DFT results

| Formula | Space group | Method | V/N [Å^3/atom] | measured |
|---|---|---|---|---|
| Zr3Si2O4 | I4/mmm | PBE | 13.8 | - |
| Cs2CaScI6 | P63/mmc | r²SCAN+rVV10 | 42.8 | - |
| Rb3NiF5 | P4/mmm | r²SCAN+U | 17.8 | - |
| CsTmZnSe3 | Cmcm | r2SCAN | 29.9 | volume = 29.27 Å³/atom (153 K, diffraction) |